DFT results

Al4SiO8 in C2/m by DFT-r2SCAN → gap slope with pressure 43.8 meV/GPa, calculated gap slope with log volume -8.56 eV, calculated least direct gap slope with log volume -8.74 eV, hydrostatic bulk modulus 195 GPa [experiment: Al4SiO8 (mullite, Pbam): bulk modulus 167.5 GPa (single crystal, 298 K, derived from single-crystal elastic constants, resonant ultrasound spectroscopy)]
InAlF4 in C2/c by DFT-r2SCAN → gap slope with pressure -88.2 meV/GPa, calculated gap slope with log volume 4.15 eV, calculated least direct gap slope with log volume 5.24 eV, hydrostatic bulk modulus 47.1 GPa
Mg1 O8 V3 in No. 14 by r²SCAN+U → gap slope with pressure -16.8 meV/GPa, calculated gap slope with log volume 1.67 eV, calculated least direct gap slope with log volume 1.65 eV, log moment slope with log volume 0.24, hydrostatic bulk modulus 99.4 GPa
C<sub>3</sub>H<sub>5</sub>N<sub>9</sub>O<sub>3</sub> in No. 4 by r²SCAN+rVV10 → gap slope with pressure -67.1 meV/GPa, calculated gap slope with log volume 1.37 eV, calculated least direct gap slope with log volume 1.61 eV, hydrostatic bulk modulus 20.4 GPa
Bi2S3 in C2/m by r²SCAN+rVV10 → gap slope with pressure -79.3 meV/GPa, calculated gap slope with log volume 1.63 eV, calculated least direct gap slope with log volume 1.26 eV, hydrostatic bulk modulus 20.5 GPa [experiment: Bi2S3 (Pnma): bulk modulus 36.6 GPa (pressure-volume equation of state)]
As2 S2 Se1 in No. 14 by r²SCAN+rVV10 → gap slope with pressure -88.5 meV/GPa, calculated gap slope with log volume 1.42 eV, calculated least direct gap slope with log volume 1.53 eV, hydrostatic bulk modulus 16.1 GPa
In2SnO5 in Cmcm by DFT-r2SCAN → gap slope with pressure 38.8 meV/GPa, calculated gap slope with log volume -6.25 eV, calculated least direct gap slope with log volume -6.97 eV, hydrostatic bulk modulus 161 GPa
Ba2 Mn1 O6 Ru1 in No. 12 by r²SCAN+U → gap slope with pressure -12.8 meV/GPa, calculated gap slope with log volume 1.66 eV, calculated least direct gap slope with log volume 1.68 eV, log moment slope with log volume 0.48, hydrostatic bulk modulus 130 GPa
Br2 Pt1 in No. 166 by r²SCAN+rVV10 → gap slope with pressure -152 meV/GPa, calculated gap slope with log volume 2.46 eV, calculated least direct gap slope with log volume 2.46 eV, hydrostatic bulk modulus 16.2 GPa
Ba5 O10 Ru2 in No. 194 by DFT-r2SCAN → gap slope with pressure -18.7 meV/GPa, calculated gap slope with log volume 1.57 eV, calculated least direct gap slope with log volume 1.57 eV, log moment slope with log volume 0.17, hydrostatic bulk modulus 83.9 GPa
Ag2 Ba1 S3 Si1 Te1 in No. 1 by r²SCAN+rVV10 → gap slope with pressure -61.0 meV/GPa, calculated gap slope with log volume 2.14 eV, calculated least direct gap slope with log volume 2.25 eV, hydrostatic bulk modulus 35.1 GPa
BaAu2As4 in Fddd by r²SCAN+rVV10 → gap slope with pressure 37.6 meV/GPa, calculated gap slope with log volume -1.50 eV, calculated least direct gap slope with log volume 0.11 eV, hydrostatic bulk modulus 39.9 GPa